Computed values

Q: What does PBEsol give for Ba₂RuSnO₆ (P4/mmm) (on the lattice of Sr2RuSnO6)?
A: The magnetization M is 0.0 μB per atom.

Q: What does LDA give for CdI2-type FeBr₂?
A: The magnetization M is 1.3 μB per atom.
Experimentally, it has a saturation moment per atom of 1.416 μB (in a saturating field, 4.2 K, magnetization above the metamagnetic transition at 3.15 T).

Q: What does PBE give for ScTi₂FeO₆ (R3)?
A: The magnetization M is 0.3 μB per atom.

Task: estimate the PBE+U result for CdFeBO₄ (Pnma).
Answer: magnetization M 0.0 μB per atom

Task: estimate the PBEsol result for Ba₂FeTeO₆ (Fm3̄m).
Answer: magnetization M 0.4 μB per atom

Q: What does PBE give for B2 CoFe (Pm3̄m) (-3.6% biaxial strain in the (001) plane)?
A: The magnetization M is 2.2 μB per atom.
In experiments on unstrained CoFe (Pm-3m), the saturation moment per atom is 2.4 μB (nearly complete atomic order).

Task: estimate the PBEsol result for NiCo₂Si (Fm3̄m).
Answer: magnetization M 0.5 μB per atom

Task: estimate the AM05 result for CoCu (P3m1) (-0.5% biaxial strain in the (0001) plane).
Answer: magnetization M 0.8 μB per atom

Q: What does PBEsol give for ordered EuHg₀.₅Cd₀.₅ (Fm3̄m)?
A: The magnetization M is 3.5 μB per atom.

Task: estimate the rev-vdW-DF2 result for FeNiAsCl (Pmm2) (remark: not the ground state).
Answer: magnetization M 0.7 μB per atom

Q: What does PBEsol give for rhombohedral BiFeO3 (R3c) (remark: not the ground state)?
A: The magnetization M is 0.6 μB per atom.
When BiFeO3 (perovskite) is measured, the saturation moment per atom is 0.01 μB (in a saturating field, 5 K, weak ferromagnetism of canted antiferromagnet, epitaxial film, SQUID magnetometry).

Q: What does PBEsol give for L10 NiFe (P4/mmm) (at 6 GPa)?
A: The magnetization M is 1.5 μB per atom.
Experimentally, Fe0.5Ni0.5 (alloy, Fm-3m) at ambient pressure has a saturation moment per atom of 1.56 μB (single crystal, 300 K, disordered, volume magnetization).

Q: What does r²SCAN give for Tl₂Ni₂Si₂O₇ (Ama2)?
A: The magnetization M is 0.3 μB per atom.

Q: What does LAK give for Ruddlesden–Popper Sr₃V₂O₇ (I4/mmm)?
A: The magnetization M is 0.2 μB per atom.

Task: estimate the BLYP result for a free-standing 2D crystal of WVTe₄ (on the lattice of WMoTe4).
Answer: magnetization M 0.1 μB per atom

Task: estimate the PBE result for Mn3Cu3Sn2 (P-6m2).
Answer: magnetization M 1.0 μB per atom

Task: estimate the PBEsol result for Mn₂OSe (P4̄m2) (+2% biaxial strain in the (001) plane).
Answer: magnetization M 0.0 μB per atom

Q: What does PBEsol give for K₂IrF₆ (P3̄m1)?
A: The magnetization M is 0.1 μB per atom.

Task: estimate the LAK result for RhCo (R3̄m).
Answer: magnetization M 1.5 μB per atom

Q: What does rSCAN give for Nb2WVS8 (P3m1)?
A: The magnetization M is 0.1 μB per atom.

Task: estimate the WC result for FeCo3 (P-6m2).
Answer: magnetization M 1.8 μB per atom

Task: estimate the PBE result for CsCl-type MnHg (Pm3̄m) (-3% biaxial strain in the (111) plane).
Answer: magnetization M 0.0 μB per atom

Task: estimate the PBEsol result for LiFeNb₂O₆ (Pmm2) (at 8 GPa).
Answer: magnetization M 0.3 μB per atom

Task: estimate the PBE result for ZrCrMnOs (I4̄m2) (on the lattice of ZrMoMnOs).
Answer: magnetization M 0.0 μB per atom

Q: What does LDA give for ordered VS₁.₇₅Se₀.₂₅ (R3m) (on the lattice of Hf4S7Se)?
A: The magnetization M is 0.3 μB per atom.

Q: What does r2SCAN+rVV10 give for Ni3SO6 (R3) (remark: not the ground state)?
A: The magnetization M is 0.6 μB per atom.

Q: What does PBE+U give for K4SbNiO5 (Cm)?
A: The magnetization M is 0.3 μB per atom.

Task: estimate the WC result for NbMn₂Al (Fm3̄m) (on the lattice of VMn2Al).
Answer: magnetization M 0.5 μB per atom

Task: estimate the LDA result for CoW₃ (Fm3̄m).
Answer: magnetization M 0.3 μB per atom

Task: estimate the r2SCAN+D3(BJ)-ATM result for VNbS₂Se₂ (P3m1) (on the lattice of MoNbS2Se2).
Answer: magnetization M 0.2 μB per atom

Task: estimate the PBE result for hexagonal FeGe (spins ferromagnetic).
Answer: magnetization M 0.7 μB per atom
Experimentally, FeGe (B20, P213) has a saturation moment per atom of 0.5 μB (bulk, field-saturated helimagnet).

Q: What does PBEsol give for double perovskite Ba₂LiOsO₆ (+1.5% biaxial strain in the (111) plane) (remark: doubtful: the smearing may have much effect on the result)?
A: The magnetization M is 0.0 μB per atom.